Crystal  Symmetry  System  Theory  Remark  Result  measured
Zn2AsBr  P3m1  +1.5% biaxial strain in the (11-20) plane  LDA  -  strain energy Es 1.229 meV atom⁻¹; average in-plane stress (tensile positive) 0.764 GPa  -
HfMoN2  P-6, hexagonal  -  WC  -  DOS within ~0.4 eV of EF 0.194 states/eV per atom  -
BaSr2O3  P-3m1  P3m1 order with 17% unlike pairs  SevenNet-l3i5 (machine-learned potential)  -  configurational energy relative to the ordered P-3m1 structure containing 33% unlike pairs -1.169 meV atom⁻¹  -
ordered TiS1.5Se0.5  -  two-dimensional crystal  r2SCAN  doubtful  DOS within ~0.2 eV of EF 0.099 states/eV per atom  -
BaSrHf2O6  P4/mmm, tetragonal  +1.5% (001) biaxial strain  HSE06@PBE  -  computed lowest direct bandgap 5.596 eV  -
BaP2  P6/mmm, hexagonal  -  PET-MAD-S 1.6 (machine-learned potential)  -  volume per atom 24.6 Å³/atom  -
Ga5SbSe2Te7  P3m1, trigonal  -  rVV10  -  formation energy per atom -0.17 eV atom⁻¹  -
ordered Cd0.5Zn0.5Te  P-4m2, tetragonal  +2.4% (110) biaxial strain  r2SCAN  without LO-TO splitting  highest-frequency Γ mode without LO–TO splitting 165 cm⁻¹  -
WMo3Te8  P-6m2  -  SCAN  doubtful: it includes the strain energy of another functional's geometry  formation energy per atom -0.21 eV atom⁻¹  -
In3PSb2  Imm2, orthorhombic  -  PET-OMat-S (machine-learned potential)  -  elastic Debye temperature θD 213.5 K  -
HfSi3O8  P3  on the lattice of GeSi3O8  RPBE  -  hole effective mass (harmonic mean over directions) 2.232 m_e  -
SrCaHf2O6  P4mm, tetragonal  -  r2SCAN  doubtful  formation energy per atom -3.66 eV atom⁻¹  -
low cristobalite (silica)  -  -0.75% (001) biaxial strain  PET-OMAD-S (machine-learned potential)  -  volume per atom 14.6 Å³/atom  unstrained SiO2 (P41212): volume 14.27 Å³/atom (diffraction)
KBiHf2O6  Pmm2, orthorhombic  +3% [010] uniaxial strain, lateral dimensions fixed  SCAN  -  computed band gap 3.53 eV  -
TiIrCoAl  Pmmm, orthorhombic  -  PET-OMat-S (machine-learned potential)  -  volume per atom 13.7 Å³/atom  -
B3 aluminum phosphide  -  +2.4% biaxial strain in (110), no Poisson relaxation  GFN1-xTB (tight binding)  without LO-TO splitting  highest-frequency Γ mode without LO–TO splitting 346 cm⁻¹  unstrained AlP (sphalerite, F-43m): zone-centre TO phonon 439 cm⁻¹ (298 K)
aluminum phosphate  I-4, tetragonal  -  AM05  without LO-TO splitting  highest-frequency Γ mode without LO–TO splitting 1056 cm⁻¹  -
SiGe  Pmma  -1% biaxial strain in the (001) plane  PET-OMat-S (machine-learned potential)  -  lowest q = 0 optical phonon frequency ν_opt (minus sign if imaginary) 98.48 cm⁻¹  -
Ti3AgS3  P6_3/mmc, hexagonal  -  LDA  -  volume per atom 17.7 Å³/atom  -
LiZnC12  P6/mmm, hexagonal  same cell size and shape as LiMgC12  PBEsol  -  computed band gap 0.00 eV  -
TaGe  F-43m  -  PW91  -  volume per atom 25.0 Å³/atom  -
ZrWSe5  I4mm, tetragonal  at 3 GPa  PBE  doubtful  DOS within ~0.2 eV of EF 0.537 states/eV per atom  -
PtAgCu3  R3m, rhombohedral  -  MACE-MPA-0 (machine-learned potential)  -  volume per atom 14.1 Å³/atom  -
Sn4Ge4SeTe7  Cm, monoclinic  -  PBEsol  -  computed band gap 0.17 eV  -
CsVBr3  P63/mmc  -  SevenNet-l3i5 (machine-learned potential)  not the ground state; without LO-TO splitting  highest-frequency Γ mode without LO–TO splitting 211 cm⁻¹  -
Ge4SSeTe2  Pm, monoclinic  -2.4% (001) biaxial strain  LDA  -  computed band gap 0.00 eV  -
Li2FeP2Se6  P312  -  PBEsol  -  max. atomic spin moment ms 3.235 μB  -
WSb2  Pnnm, orthorhombic  -  PBEsol  -  formation energy per atom 0.36 eV atom⁻¹  -
Sr2TiNbO6  P4/mmm, tetragonal  -  LDA  -  DOS within ~0.2 eV of EF 0.207 states/eV per atom  -
TiWO5  Amm2, orthorhombic  -  PBEsol  -  formation energy per atom -2.51 eV atom⁻¹  -
CoRh  P3m1, trigonal  -  LDA  -  magnetic moment per atom 0.85 μ_B/atom  -
cubic barium stannate  Pm-3m, cubic  +2.4% (110) biaxial strain  PBEsol  -  volume per atom 14.6 Å³/atom  unstrained BaSnO3 (Pm-3m): volume 13.87 Å³/atom (diffraction)